## Ge3Si5 (Amm2)
PBEsol results
G_Hill: 58.03 GPa
E_VRH: 141.8 GPa
polycrystalline Poisson's ratio ν (Hill average): 0.222
empirical-model Hv: 8.763 GPa
polycrystalline longitudinal sound velocity: 6.760 km/s
v_t (polycrystal): 4.043 km/s

## 2H-tantalum disulphide, ultrathin sheet, 3 layers
LDA results
WF: 6.25 eV
lab value: TaS2 (P63/mmc): work function = 5.6 eV